DFT results

According to r²SCAN, Ge1 Pt2 Sn1 Zr2 (space group R3m) has a ρ of 10.25 g/cm3, an average nearest-neighbor distance of 2.676 angstrom, an a of 4.437 angstrom, a unit-cell edge length c of 21.77 angstrom and an avg. NN distance at the Sn site (4 neighbors) of 2.739 angstrom.

According to rVV10, As1 In8 P7 (space group R3m) (remark: doubtful: the gap is so narrow that the bands may be crossed or inverted) has a theoretical E_g of 0.14 eV.

At the HSE06 level, La1 Sb2 Sc2 Y1 (space group Imma) shows an average volume per atom of 27.0 Å3/atom.

At the HSE06 level, La2 Mg1 O4 (space group Cmce) shows an average volume per atom of 13.7 Å3/atom.

According to SCAN+rVV10, Ge1 S4 Si1 (space group P2_1) has a ΔE_f of -0.62 eV/atom.

According to PBEsol, Cs2 F5 Ni1 (space group P4/mmm) (-3.6% [001] uniaxial strain) has a net magnetic moment μ of 0.00 Bohr magnetons per atom.

According to PBEsol, Cu1 La1 Mg1 P2 (space group P3m1) (-2.4% (11-20) biaxial strain, out-of-plane dimension fixed) has a theoretical E_g of 0.41 eV.

At the PBEsol level, B1 Ga1 Ti1 (space group P-6m2) (biaxially strained by -0.5% in the (0001) plane) shows a lowest zone-center optical phonon frequency (negative if imaginary) of 101.4 cm^-1.

At the r²SCAN level, cubic mercury(II) telluride (space group F-43m) (+1.5% (110) biaxial strain, out-of-plane dimension fixed) shows an average nearest-neighbor distance of 2.873 angstrom, a shortest center-to-vertex distance in the Hg coordination polyhedron of 2.873 angstrom and a first-shell Hg bond distance (max.) of 2.878 angstrom.

At the r²SCAN level, S1 Te4 Zn5 (space group I-4) shows a lowest zone-center optical phonon frequency (negative if imaginary) of 67.27 cm^-1, a direction-averaged optical dielectric constant of 7.477 and a direction-averaged n(0) of 2.734.

According to DD-r²SCANH, As4 Ge2 K3 Rb1 (space group Cm) (+1% [100] uniaxial strain) has a theoretical E_g of 1.98 eV.

According to r²SCAN, NaAl2BiO6 (space group R3) (on the lattice of NaTi2BiO6) has an average nearest-neighbor distance of 1.990 angstrom and a d_avg (Al site to first-shell neighbours) of 2.016 angstrom.

At the r²SCAN level, Ta3NbRh4In2 (space group Amm2) shows a ΔE_f of -0.46 eV/atom.

At the HSE06 level, Al1 Au4 Ca2 Ga1 Mg2 (space group C222) (biaxially strained by -4.5% in the (010) plane) shows a ΔE vs. the undeformed cell of 24.44 meV atom⁻¹ and a half-trace of the in-plane stress tensor (compression negative) of -4.273 GPa.

According to r²SCAN, Li2HgSiSe4 (space group I-42m) (remark: doubtful) has a c-axis component of the lattice thermal conductivity tensor at 300 K of 1.753 W/(m·K).

According to vdW-DF-cx, S2 Sb3 Sc1 Se4 (space group Pm) has a theoretical E_g of 0.49 eV.

At the rVV10 level, Pt3SeS5 (space group R3) shows an average volume per atom of 19.6 Å3/atom.

At the r²SCAN level, Li3SbS4 (lithium tetrathioantimonate) (space group P-43m) (remark: without LO-TO splitting) shows a highest phonon wavenumber at q = 0 (without LO–TO splitting) of 395 cm^-1.

According to PBEsol+DMFT, ScTi2N (space group Cmmm) has a maximum dynamically screened moment of a d shell in the paramagnetic state of 0.130 μ_B, a maximum instantaneous local moment of a d shell of 1.591 μ_B and a ratio of the quasiparticle effective mass to the band mass of 1.165.

According to LDA, wurtzite magnesium telluride (-1% [11-20] uniaxial strain) (remark: without LO-TO splitting) has a highest phonon wavenumber at q = 0 (without LO–TO splitting) of 270 cm^-1.

At the LDA level, As2 Fe2 Rb1 (space group I4/mmm) (remark: doubtful: it relaxed to a cell whose proportions differ from the given one's by over 8%) shows a net magnetic moment μ of 0.29 Bohr magnetons per atom.

At the HSE06 level, Cs2 H4 Mg1 (space group I4/mmm) shows a theoretical E_g of 3.96 eV.

According to SevenNet-l3i5 (machine-learned potential), Y4ZrScZn6 (space group C2/m) has a modulus of rigidity (Hill average) of 25.91 GPa, a VRH Young's modulus of 68.68 GPa, a ν_VRH of 0.325, a polycrystalline P-wave velocity of 4.200 km/s, a polycrystalline transverse sound velocity of 2.137 km/s and an elastic Debye temperature θ_D of 256.1 K.

According to PBEsol, Al1 Ir1 Mo2 Ru4 (space group R-3m) has a C33 of 478.1 GPa, a C44 of 114.9 GPa, a ν_VRH of 0.294, a polycrystalline P-wave velocity of 6.193 km/s, a polycrystalline transverse sound velocity of 3.347 km/s and an elastic Debye temperature θ_D of 460.6 K.

At the SevenNet-0 (machine-learned potential) level, NiCuSn4 (space group P4/mmm) shows an average volume per atom of 22.0 Å3/atom.

According to TASK, Be1 Cd5 Te6 (space group R3) has a m_h* (harmonic average over directions) of 0.359 m_e.

At the HSE06+D3(BJ) level, Mo1 S2 Se2 W1 (space group P-6m2) shows an average volume per atom of 17.8 Å3/atom.

According to MACE-MPA-0 (machine-learned potential), Au1 Hf2 Mo1 (space group Fm-3m) has a lowest zone-center optical phonon frequency (negative if imaginary) of 113.8 cm^-1.

At the HSE06 level, Hf2 O9 Pb1 Sr3 (space group P-3m1) shows a theoretical E_g of 4.89 eV.

At the HSE06+BSE level, Ge1 Hf2 O8 Si1 (space group I-4m2) shows a real part of the complex refractive index at 589 nm with excitonic effects of 2.014.

At the MS1 level, Ag2 Ba1 S2 Se2 Si1 (space group Fmm2) shows a ΔE_f of -0.88 eV/atom.

At the PBEsol+D3(BJ) level, P2 Sr1 Zn2 (space group P-3m1) (pressure: 3 GPa) shows a theoretical E_g of 0.68 eV. Experimentally, P2 Sr1 Zn2 (P-3m1) at ambient pressure has a band gap of 1.7 eV (powder, diffuse reflectance).